crystal	space group	case	theory	remark	result	measured
WCrSi4	Cmmm	biaxial ε∥ = +1.6%, (001) plane	PET-OMAD-S (machine-learned potential)	-	ΔE vs. the undeformed cell 10.09 meV/atom; avg. in-plane stress (+ = tension) 7.693 GPa	-
Si4GeC2Sn	Cm	-	DFT (LDA)	doubtful: it includes the strain energy of another functional's geometry	ΔHf 0.5 eV atom⁻¹	-
ordered LaSi0.5Ge0.5	Pmn2_1	-	DFT (LDA)	-	DOS near EF (about ±0.2 eV) 0.873 states/eV per atom	-
ScPbPBr2	P-6m2	P = 1.5 GPa	r²SCAN+rVV10	-	lowest Γ-point phonon frequency excluding acoustic modes (imaginary reported as negative) -105.8 cm^-1	-
rocksalt AgCl	-	biaxial ε∥ = +2.4%, (111) plane	GFN1-xTB (tight binding)	without LO-TO splitting	top zone-centre optical mode 131 cm^-1	unstrained AgCl (Fm-3m): highest zone-centre phonon 119 cm⁻¹ (25 K, far-infrared reflection)
Al6Sb5As	Pm	-	PET-MAD-S 1.6 (machine-learned potential)	-	cell volume per atom 28 A^3/atom	-
ordered In0.5Ga0.5N	P3m1	-	MACE-MPA-0 (machine-learned potential)	-	bulk modulus B0 117 GPa	-
BiTaSe4	P-6m2	biaxial ε∥ = -1.5%, (0001) plane	PBE+D3(BJ)	-	DOS near EF (about ±0.2 eV) 0.739 states/eV per atom; ΔE vs. the undeformed cell 4.623 meV/atom; avg. in-plane stress (+ = tension) -1.925 GPa	-